{"formula": "LiI", "sg": "P4/nmm, No. 129", "xc": "HSE06+D3", "calculated band-gap energy [eV]": 4.88, "measured": "LiI (Fm-3m): band gap 6.4 eV"}
{"formula": "SrZrWN3", "sg": "P3m1, No. 156", "xc": "DFT-PBEsol", "calculated band-gap energy [eV]": 0.00}
{"formula": "RbSrSb", "sg": "Pnma", "xc": "HSE06+D3", "calculated band-gap energy [eV]": 2.25}
{"formula": "Na2PdO2", "sg": "Immm", "xc": "DFT-r2SCAN", "calculated band-gap energy [eV]": 1.58}
{"formula": "SrSn4Te5", "sg": "I4/m, No. 87", "xc": "DFT-HSE06", "calculated band-gap energy [eV]": 0.92}
{"formula": "InS", "sg": "Pbca, No. 61", "xc": "an optimally tuned hybrid with spin-orbit coupling", "calculated band-gap energy [eV]": 2.46, "measured": "InS (orthorhombic, Pnnm): band gap 1.9 eV"}
{"formula": "Ba3CdIn2", "sg": "P-3m1, No. 164", "xc": "DFT-r2SCAN", "calculated band-gap energy [eV]": 0.00}
{"formula": "Cs2LiTlF6", "sg": "Fm-3m, No. 225", "xc": "DFT-HSE06", "calculated band-gap energy [eV]": 5.45}
{"formula": "K2RhInH6", "sg": "Fm-3m, No. 225", "xc": "DFT-HSE06", "calculated band-gap energy [eV]": 0.91}
{"formula": "BaPbBr3Cl", "sg": "Pmc21, No. 26", "xc": "DFT-HSE06", "calculated band-gap energy [eV]": 3.94}
{"formula": "AgBi(IO3)4", "sg": "Cc, No. 9", "xc": "DFT-HSE06", "calculated band-gap energy [eV]": 3.76}
{"formula": "AgBiTe2", "sg": "R-3m", "xc": "DFT-HSE06", "calculated band-gap energy [eV]": 0.30, "measured": "AgBiTe2 (rocksalt (B1), Fm-3m): band gap 0.3 eV"}
{"formula": "KInF3", "sg": "P-1", "xc": "DFT-HSE06", "calculated band-gap energy [eV]": 4.70}
{"formula": "KLuZnSe3", "sg": "Cmcm, No. 63", "xc": "DFT-HSE06", "calculated band-gap energy [eV]": 3.12}
{"formula": "PbICl", "sg": "C2/m, No. 12", "xc": "DFT-HSE06", "calculated band-gap energy [eV]": 2.86}
{"formula": "Na2HfSe3", "sg": "C2/m, No. 12", "xc": "DFT-HSE06", "calculated band-gap energy [eV]": 2.38}
{"formula": "Ba3W2O9", "sg": "R-3m, No. 166", "xc": "DD-r²SCANH with spin-orbit coupling", "calculated band-gap energy [eV]": 4.88}
{"formula": "Th2AlH4", "sg": "I4/mcm, No. 140", "xc": "DFT-r2SCAN", "calculated band-gap energy [eV]": 0.00}
{"formula": "La2MoO6", "sg": "I41/acd", "xc": "DFT-r2SCAN", "calculated band-gap energy [eV]": 3.05, "measured": "optical gap 3.65 eV (at an unstated temperature, by reflection spectroscopy, on a powder)"}
{"formula": "NaNbSi2O7·3H2O", "sg": "P1, No. 1", "xc": "DFT-r2SCAN", "calculated band-gap energy [eV]": 4.22}
{"formula": "Pd2PtSe2Br2", "sg": "Immm", "xc": "DFT-HSE06", "calculated band-gap energy [eV]": 1.15}
{"formula": "Cs2MgBr4", "sg": "Pnma", "xc": "DFT-HSE06", "calculated band-gap energy [eV]": 5.44}
{"formula": "cubic TiS2", "sg": "Fd-3m", "xc": "DFT-HSE06", "calculated band-gap energy [eV]": 0.20, "measured": "TiS2 (CdI2 type, P-3m1): band gap 0.3 eV (single crystal)"}
{"formula": "ferroelectric LiNbO3", "xc": "G0W0 with spin-orbit coupling", "calculated band-gap energy [eV]": 5.33, "measured": "band gap 4.0 eV (trigonal)"}